How well do first-principles methods describe LaRe2Si2 (Imma)?

Volume. Calculations give 18.65 Å³/atom with GGA-PBE and 18.53 Å³/atom with r²SCAN. Experiment gives 18.08 Å³/atom (diffraction).

Density. Calculations give 10.17 g/cm³ with r²SCAN and 10.11 g/cm³ with GGA-PBE. In the lab it is 10.42 g/cm³ (single crystal, X-ray density, X-ray diffraction).